Mo3Ni2O8 [P6_3mc, no. 186]; vdW-DF2; magnetic moment 0.31 μB/atom
Ba2B10O17 [P-1, no. 2], r2SCAN-optimized structure; evGW0; calculated electronic band gap 9.37 eV
Bi2Sr2O5 [Pnma, no. 62]; SCAN; length of lattice vector a 14.283 Å; b 6.170 Å; c 7.630 Å; vs observed: a = 14.293, b = 6.172, c = 7.651 Å (XRD, on the paper's own axes)
indium fluoride (InF3) [R-3c, no. 167]; revTPSS; V/N 16.3 Å3/atom; vs observed: volume = 15.19 Å³/atom (diffraction)
AuBe5-type ZrNi5 [F-43m]; r2SCAN+D4; formation energy per atom -0.29 eV per atom; vs observed: formation enthalpy = -209.9 kJ/mol (powder, calorimetry)
aluminium oxychloride (AlOCl) [Pmmn, no. 59]; HSE; b 3.624 Å; c 8.906 Å; vs observed: a = 3.61, b = 3.62, c = 7.67 Å (diffraction, on the paper's own axes)
zirconium tin carbide MAX phase [P6_3/mmc, no. 194]; r²SCAN; isotropic shear modulus 86.7 GPa; isotropic modulus of elasticity E 215 GPa; aggregate Poisson's ratio 0.238; C11 241 GPa; C12 68.9 GPa; C13 91.6 GPa; vs observed: Young's modulus = 178 GPa
rock-salt cesium hydride [Fm-3m, no. 225]; revPBE; formation energy per atom -0.11 eV per atom; vs observed: formation enthalpy = -56.5 kJ/mol, or -0.293 eV/atom (298 K)
CdI2-type magnesium iodide; rVV10; formation energy per atom -1.05 eV per atom; vs observed: formation enthalpy = -87.5 kcal/mol (298 K)
AlB2-type MnB2 [P6/mmm]; HSE06+D3; T_Debye 941 K; vs observed: Debye temperature = 632 K (calorimetric, low-temperature specific heat)
CoSc2 [I4/mcm, no. 140]; BEEF-vdW; length of lattice vector a 6.303 Å; c 5.637 Å; vs observed: a = 6.377, c = 5.618 Å (X-ray diffraction)
normal spinel zinc ferrite; r2SCAN+U, harmonic (remark: without LO-TO splitting); highest-frequency Γ mode without LO–TO splitting 663 cm^-1; vs observed: highest zone-centre phonon = 647 cm⁻¹ (spinel, 300 K, Raman spectroscopy)
antifluorite sodium telluride; r2SCAN, corrected for spin-orbit coupling; calculated electronic band gap 2.43 eV
mullite-type Fe4Bi2O9; GGA-PBEsol; V/N 13.2 Å3/atom; vs observed: volume = 13.43 Å³/atom (diffraction)
rock-salt BaSe [Fm-3m]; HSEsol; calculated electronic band gap 2.67 eV; vs observed: band gap = 3.6 eV
gillespite (FeBaSi4O10); HSE; Fe spin magnetic moment m_s 3.46 Bohr magnetons